{"compound": "TiSe2", "space_group": "R3m", "system": "at 0.5 GPa", "method": "r²SCAN+D3(BJ)", "length of lattice vector a [angstrom]": 3.476, "mass density [g/cm3]": 5.247, "average nearest-neighbor distance [angstrom]": 2.563, "average Ti-site bond length (6 nearest neighbors) [angstrom]": 2.564, "measured": "TiSe2 (hexagonal, P-3m1) at ambient pressure: density 5.26 g/cm³"}
{"compound": "trigonal VZrS₂Se₂", "space_group": "P-3m1", "method": "hybrid DFT (HSE06)", "total magnetic moment per atom [Bohr magnetons per atom]": 0.17}
{"compound": "rhombohedral tin manganese telluride (Sn₂MnTe₄)", "space_group": "R-3m", "method": "PBEsol+DMFT", "max. long-lived d moment (PM state) [μB]": 3.937, "largest instantaneous d-shell magnetic moment [μB]": 4.033}
{"compound": "cubic intermetallic Co₇Al", "space_group": "Fm-3m", "system": "(001)-plane biaxial strain: +2.25%", "method": "DFT (PBEsol)", "strain-induced change in total energy [meV atom⁻¹]": 6.210, "mean biaxial stress (tension positive) [GPa]": 3.603}
{"compound": "tetragonal tellurium(IV) iodide", "space_group": "I4₁/amd", "system": "(001)-plane biaxial strain: +2.4%", "method": "HSE06+D3", "strain-induced change in total energy [meV atom⁻¹]": 0.849, "mean biaxial stress (tension positive) [GPa]": 0.147}
{"compound": "rhombohedral lutetium indium selenide (LuInSe₂)", "space_group": "R3m", "system": "lattice fixed to that of ScInSe₂", "method": "hybrid DFT (HSE06)", "calculated direct gap Eg,dir [eV]": 2.229}
{"compound": "orthorhombic intermetallic HfMn₂Ga₄", "space_group": "Immm", "method": "SevenNet-0 (machine-learned potential)", "volume [Å3/atom]": 15.7}
{"compound": "rhombohedral intermetallic Sc₄RhCo₂Hg", "space_group": "R-3m", "method": "DFT (PBEsol)", "volume [Å3/atom]": 16.6}
{"compound": "orthorhombic aluminium tetraoxycarbide", "space_group": "Cmc2₁", "method": "evGW0@r²SCAN", "calculated Eg [eV]": 6.36}
{"compound": "orthorhombic intermetallic Co₄PtFe", "space_group": "Pmm2", "method": "EAM (force field)", "volume [Å3/atom]": 11.7}
{"compound": "trigonal Hf₂WS₂Se₄", "space_group": "P3m1", "method": "hybrid DFT (HSE06)", "calculated Eg [eV]": 0.00}
{"compound": "CO2", "space_group": "P42/mnm", "method": "DFT (r2SCAN)", "electron effective mass m* [m₀]": 0.70}
{"compound": "trigonal CrTe₃Se₈", "space_group": "P-3m1", "method": "r²SCAN+rVV10", "length of lattice vector a [angstrom]": 7.695, "lattice parameter c [angstrom]": 6.028, "mass density [g/cm3]": 5.730, "average nearest-neighbor distance [angstrom]": 2.652}
{"compound": "triclinic C₁₄H₄S₁₂", "space_group": "P-1", "method": "MS0", "remark": "doubtful: it includes the strain energy of another functional's geometry", "formation energy [eV/atom]": 0.27}
{"compound": "trigonal Hf₂Zr₂S₇Se", "space_group": "P3m1", "system": "-1% [0001] uniaxial strain", "method": "r²SCAN+D3(BJ)", "volume [Å3/atom]": 22.6}
{"compound": "monoclinic La₃AsS", "space_group": "P2₁/m", "method": "DFT (r2SCAN)", "formation energy [eV/atom]": -1.62}
{"compound": "tetragonal scandium bismuth sulfide (Sc₄BiS₃)", "space_group": "I4/mmm", "system": "-1% [110] uniaxial strain", "method": "DFT (r2SCAN)", "volume [Å3/atom]": 20.3}
{"compound": "AlB2-type CrB2", "space_group": "P6/mmm", "system": "-1% biaxial strain in the (0001) plane", "method": "DFT (PBEsol)", "volume [Å3/atom]": 7.3, "measured": "unstrained CrB2 (P6/mmm): volume 7.82 Å³/atom (diffraction)"}
{"compound": "MgLaNi2Sn2", "space_group": "P-3m1", "method": "vdW-DF-cx", "DOS within ~0.2 eV of EF [states/eV per atom]": 0.641}
{"compound": "rhombohedral strontium scandium indium oxide (Sr₂ScIn₃O₈)", "space_group": "R-3m", "method": "DFT (PBEsol)", "lowest optical phonon frequency at Γ (imaginary shown as negative) [1/cm]": 94.91, "average ε∞": 4.185, "orientationally averaged refractive index in the long-wavelength limit": 2.046, "birefringence Δn (ne − no)": 0.022}
{"compound": "cubic chromium silver zinc oxide (Cr₄AgZnO₈)", "space_group": "F-43m", "method": "PBEsol+DMFT", "max. long-lived d moment (PM state) [μB]": 2.798, "largest instantaneous d-shell magnetic moment [μB]": 2.978}
{"compound": "monoclinic silver vanadium fluoride (Ag₃VF₇)", "space_group": "Cm", "system": "lattice fixed to that of Ag₃MnF₇", "method": "hybrid DFT (HSE06)", "total magnetic moment per atom [Bohr magnetons per atom]": 0.09}
{"compound": "monoclinic niobium bismuth sulfide (Nb₂BiS₆)", "space_group": "C2/m", "method": "DFT (r2SCAN)", "volume [Å3/atom]": 23.6}
{"compound": "tetragonal calcium cobalt nickel germanide (CaCoNiGe₂)", "space_group": "I-4m2", "system": "(001)-plane biaxial strain: -1%", "method": "PET-OMat-S (machine-learned potential)", "strain-induced change in total energy [meV atom⁻¹]": 0.889, "mean biaxial stress (tension positive) [GPa]": -0.874}
{"compound": "hexagonal HfSSe", "space_group": "P6₃mc", "system": "-0.75% [1-100] uniaxial strain", "method": "r²SCAN+rVV10", "volume [Å3/atom]": 23.9}
{"compound": "monoclinic CsVAs₂Se₇", "space_group": "C2", "method": "PBEsol+DMFT", "max. long-lived d moment (PM state) [μB]": 0.670, "largest instantaneous d-shell magnetic moment [μB]": 1.923}
{"compound": "B2Al3InN6", "space_group": "P1", "method": "DFT (PBEsol)", "formation energy [eV/atom]": -0.97}
{"compound": "Zn6S2Se3Te", "space_group": "Pm", "method": "DFT (r2SCAN)", "electron effective mass m* [m₀]": 0.15}
{"compound": "orthorhombic calcium nickel silicide (CaNiSi₂)", "space_group": "Cmcm", "method": "DFT (r2SCAN)", "DOS within ~0.2 eV of EF [states/eV per atom]": 0.389, "polycrystalline shear modulus in the Voigt-Reuss-Hill approximation [GPa]": 58.82, "VRH Young's modulus [GPa]": 148.0, "Hill-averaged Poisson ratio": 0.258, "speed of sound (longitudinal, polycrystalline) [km s⁻¹]": 6.835, "isotropic aggregate VS [km s⁻¹]": 3.904}
{"compound": "Ca4PdO6", "space_group": "R-3c", "method": "DFT (PBEsol)", "remark": "without LO-TO splitting", "maximum zone-center phonon frequency (no LO-TO splitting) [1/cm]": 590}
{"compound": "C18H10Cl2", "space_group": "P-1", "system": "at 2 GPa", "method": "r²SCAN+D3(BJ)", "remark": "doubtful: two programs disagree under rVV10", "electron effective mass m* [m₀]": 4.07}
{"compound": "triclinic Pd₂Si₅GeP₄", "space_group": "P1", "system": "-3% [010] uniaxial strain", "method": "hybrid DFT (HSE06)", "calculated Eg [eV]": 0.48}